First-principles data

1. A15 trichromium silicide: DFT (PBEsol) average volume per atom 11.1 A^3/atom; vs expt.: volume = 11.81 Å³/atom (diffraction)
2. orthorhombic CdSn₄SeTe₄ in Fmm2, fixed PbSn₄SeTe₄ cell: DFT (PBE) calculated bandgap energy 0.00 eV
3. monoclinic HfSeTe in C2/m, under uniaxial strain of -1% in the [010] direction: PBE+D3(BJ) total DOS at the Fermi energy 0.156 states/eV per atom, energy difference ΔE with respect to the unstrained lattice 0.694 meV atom⁻¹, σ (uniaxial, tension positive) -0.774 GPa
4. HgZnTe2 in R3m, +3.6% biaxial strain in the (11-20) plane, other dimensions held: Stillinger-Weber (force field) minimum optical phonon frequency ω_min at the Γ point (imaginary modes negative) 49.08 cm^-1
5. tetragonal ordered Zn₀.₅Cd₀.₅O in P4/mmm: DFT (PBEsol) electronic density of states near the Fermi level (within about 0.2 eV) 0.121 states/eV per atom
6. trigonal ReSSe in P-3m1: DFT-LDA electronic density of states near the Fermi level (within about 0.2 eV) 0.628 states/eV per atom
7. tetragonal CrFe₄B₂Si in I4/mcm: DFT (PBE) electronic density of states near the Fermi level (within about 0.4 eV) 0.920 states/eV per atom, spin polarization around the Fermi energy -16.47 %, maximum local spin moment 1.380 Bohr magnetons
8. cubic ordered Ba₀.₅Sr₀.₅Hf₀.₅Zr₀.₅O₃ in F-43m: DFT (PBE) average volume per atom 14.7 A^3/atom
9. MnAgAl2 in P4/mmm: MACE-MPA-0 (machine-learned potential) C44 48.42 GPa, isotropic Poisson ratio (VRH) 0.323, vL (polycrystal) 5.283 km s⁻¹, S-wave velocity of the polycrystalline material 2.704 km s⁻¹, Debye temperature from elastic constants 367.9 K
10. rhombohedral ScCl (scandium(I) chloride) in R-3m, fixed YCl cell: DFT-LDA electronic density of states near the Fermi level (within about 0.2 eV) 1.702 states/eV per atom, average Fermi velocity 1.047 10⁵ m/s
11. rhombohedral Al₂O₃ (aluminum(III) oxide) in R3m: revTPSS average volume per atom 9.2 A^3/atom; vs expt.: Al2O3 (R-3c): volume = 8.49 Å³/atom (298 K, diffraction)
12. monoclinic ZnSnO₃ (zinc tin trioxide) in C2/m, under uniaxial strain of +1.2% in the [010] direction: DFT (PBEsol) average volume per atom 12.3 A^3/atom
13. monoclinic zirconium(IV) oxide in P2₁/c, under uniaxial strain of -1% in the [010] direction: HSE06@PBE calculated direct band gap 5.637 eV; vs expt.: unstrained ZrO2 (monoclinic, P21/c): smallest direct gap = 5.3 eV (electron energy loss spectroscopy)
14. IrPtSi2 in Pmn21, +1% uniaxial strain along [100]: DFT (PBE) electronic density of states near the Fermi level (within about 0.2 eV) 0.134 states/eV per atom, energy difference ΔE with respect to the unstrained lattice 0.977 meV atom⁻¹, σ (uniaxial, tension positive) 2.105 GPa
15. Ga4TeSe2S in P3m1: HSE06@PBE calculated bandgap energy 1.21 eV
16. tetragonal ordered MgSn₀.₅Si₀.₅N₂ in I-4, under uniaxial strain of -0.8% in the [001] direction: DFT (PBE) minimum optical phonon frequency ω_min at the Γ point (imaginary modes negative) 224.2 cm^-1, orientationally averaged electronic relative permittivity εr,∞ 5.289, isotropically averaged refractive index n(λ → ∞) 2.300, linear birefringence (e-ray index minus o-ray index) 0.093
17. orthorhombic ordered Hf₀.₂₅Zr₀.₇₅O₂ in Pmm2: DFT (PBE) lattice parameter a 3.615 Å, cell parameter along the b axis 7.227 Å, c-axis length 5.267 Å, mass per unit volume 7.001 g/cm³, mean nearest-neighbor separation 2.074 Å, shortest Zr nearest-neighbour distance 2.075 Å
18. tetragonal potassium scandium titanium oxide (KScTi₂O₆) in P4/mmm: DFT (PBE) (remark: without LO-TO splitting) top zone-centre optical mode 809 cm^-1
19. tetragonal strontium zinc osmium oxide (SrZnOsO₄) in I4mm: DFT (PBEsol) mass per unit volume 7.546 g/cm³, mean nearest-neighbor separation 1.981 Å, lattice parameter a 3.779 Å, c-axis length 12.55 Å, mean distance between the osmium site and the 6 closest atoms 1.947 Å
20. hexagonal ordered InGa₀.₅Al₀.₅O₃ in P-6m2: PBE+D3(BJ) average volume per atom 11.6 A^3/atom
21. VBrCl in Cm, -1% uniaxial strain along [100]: PBE+D3(BJ) net spin moment 0.00 μB per atom
22. SnWSe4 in P2/m: rev-vdW-DF2 average volume per atom 24.0 A^3/atom
23. RhSn in P63/mmc: r2SCAN meta-GGA electronic density of states near the Fermi level (within about 0.2 eV) 0.356 states/eV per atom, average Fermi velocity 8.091 10⁵ m/s
24. orthorhombic ordered Mg₀.₄Zn₀.₆O in Imm2, +3.6% equibiaxial strain in (010), other strain components zero: MACE-MPA-0 (machine-learned potential) energy difference ΔE with respect to the unstrained lattice 25.78 meV atom⁻¹, mean biaxial stress (tension positive) 8.469 GPa